Simulation summary

1. CeSF [P4/nmm]: HSE12s (remark: doubtful: the run may have ended in a false, metastable or unconverged electronic or spin state) theoretical electronic band gap 0.0 eV [lab value: optical gap 2.08 eV (at an unstated temperature, by optical spectroscopy)]
2. KZnB3O6 [P-1, #2], Bi_Zn center, 1 in 4: r²SCAN+D4 total magnetic moment per cell 1 μB
3. InAl2As3 [Cc, #9], (010)-oriented surface, 6.2 Å film: r²SCAN E_surf 0.8 J m-2
4. Pd3NiSi4 [Pm], Zn substituting for Si (site 2 of 4), 1 in 16: LDA (remark: doubtful: it includes the strain energy of another functional's geometry) substitutional energy 0.1 eV
5. Fe4CoGa [P4/mmm, #123], (101)-oriented surface, 10.8 Å film: HSE12s (remark: doubtful: it includes the strain energy of another functional's geometry) E_surf 1.6 J m-2
6. Al6P2As3Sb [P3m1], Sn substituting for As (site 3 of 3), 1 in 9: r²SCAN (remark: doubtful) total magnetic moment per cell 0.250 μB, largest atomic spin magnetic moment 0.037 μB
7. Ge6S3SeTe2 [Pm, #6], neutral V_Ge center (site 5 of 6), 24-atom cell: HSE06 theoretical largest E_g near the Fermi energy 0.722 eV, theoretical gap between the highest occupied and lowest unoccupied levels 0.000 eV
8. Ta2Fe3Ga [P63/mmc, #194], (10-10)-oriented surface, 8.3 Å film: PBEsol E_surf 3.3 J m-2
9. zircon-type CeSiO4, (110)-oriented surface, 9.9 Å film: r²SCAN E_surf 1.1 J m-2
10. Bi6Se2S4Te3 [Cm, #8]: rev-vdW-DF2 heat of formation -0.3 eV atom⁻¹
11. Sr2IrGa2 [C2/m, #12], (010)-oriented surface, 6.5 Å film: r²SCAN E_surf 0.9 J m-2
12. MgPb2S2Se [P3m1], (11-20) surface, 4.1 Å film: r²SCAN theoretical electronic band gap 2.7 eV